Mg3 Mo1 N4 (Pmn2_1), substitutional As impurity at the N site (site 3 of 3), substitution level 1/16 by DFT-HSE06 => computed largest spacing between adjacent energy levels near the Fermi level 3.007 eV, computed energy gap between occupied and unoccupied states 3.007 eV
24R-silicon carbide (R3m) by DFT-r2SCAN => computed largest spacing between adjacent energy levels near the Fermi level 2.086 eV, computed energy gap between occupied and unoccupied states 2.086 eV; vs experiment: band gap = 2.73 eV (24-layer polytype, the lowest indirect exciton gap, at an unstated temperature)
mullite-type Bi2Fe4O9, substitutional As impurity at the Bi site, substitution level 1/4 by HISS (remark: not the ground state) => computed largest spacing between adjacent energy levels near the Fermi level 3.701 eV, computed energy gap between occupied and unoccupied states 3.701 eV, net spin magnetization integrated over the cell 40 μB, largest local magnetic moment (spin contribution) 4.233 μB; vs experiment: undoped Bi2Fe4O9 (Pbam): band gap = 2.1 eV (approximate value)
beta-As2Te3 (R-3m), Al substituting for Te (3-fold site), 1 in 21 by r2SCAN+rVV10 => computed largest spacing between adjacent energy levels near the Fermi level 0.381 eV, computed energy gap between occupied and unoccupied states 0.000 eV; vs experiment: undoped As2Te3 (C2/m): band gap = 1.0 eV (298 K)
rhombohedral Bi2Te3 (R-3m) by DFT-HSE06 => computed largest spacing between adjacent energy levels near the Fermi level 0.948 eV, computed energy gap between occupied and unoccupied states 0.948 eV; vs experiment: band gap = 0.15 eV (rhombohedral tetradymite, spectroscopy)
In7Te10 (R32), Fe substituting for In (site 1 of 3), 1 in 14 by DFT-r2SCAN => computed largest spacing between adjacent energy levels near the Fermi level 0.573 eV, computed energy gap between occupied and unoccupied states 0.441 eV
C4 Hf2 Si1 Zr1 (P3m1), neutral Hf-site vacancy (site 2 of 2), 32-atom host supercell by DD-RSH-CAM => computed largest spacing between adjacent energy levels near the Fermi level 0.661 eV
Ge8 S1 Se2 Te5 (Pm) by r2SCAN+SOC => computed largest spacing between adjacent energy levels near the Fermi level 0.372 eV, computed energy gap between occupied and unoccupied states 0.372 eV
Na1 O2 Rb5 Te1 (P4/mmm), substitutional As impurity at the Te site, substitution level 1/4 by DFT-r2SCAN => computed largest spacing between adjacent energy levels near the Fermi level 0.475 eV, computed energy gap between occupied and unoccupied states 0.475 eV
Sn6GeO8 (P63mc) by DFT-HSE06 => computed largest spacing between adjacent energy levels near the Fermi level 2.623 eV, computed energy gap between occupied and unoccupied states 2.623 eV
Bi2 F12 Mg1 (P-1), substitutional Cl impurity at the F site (site 4 of 6), substitution level 1/24 by vdW-DF => computed largest spacing between adjacent energy levels near the Fermi level 5.458 eV, computed energy gap between occupied and unoccupied states 1.442 eV
Mn2 O8 Sn3 (C2/m) by r2SCAN+rVV10 => computed largest spacing between adjacent energy levels near the Fermi level 0.434 eV, computed energy gap between occupied and unoccupied states 0.434 eV
Al2 As2 In1 P1 (P3m1) by DFT-HSE06 => computed largest spacing between adjacent energy levels near the Fermi level 1.648 eV, computed energy gap between occupied and unoccupied states 1.648 eV
YInSe3 (P3m1), neutral H interstitial, 35-atom cell by DFT (LDA) (remark: doubtful) => computed largest spacing between adjacent energy levels near the Fermi level 0.448 eV
beta-silicon nitride by r2SCAN+SOC => computed largest spacing between adjacent energy levels near the Fermi level 4.995 eV, computed energy gap between occupied and unoccupied states 4.995 eV; vs experiment: Si3N4 (amorphous): band gap = 5.0 eV (approximate value)
K2IrF6 (P-3m1) by DFT-r2SCAN => computed largest spacing between adjacent energy levels near the Fermi level 2.485 eV, computed energy gap between occupied and unoccupied states 0.398 eV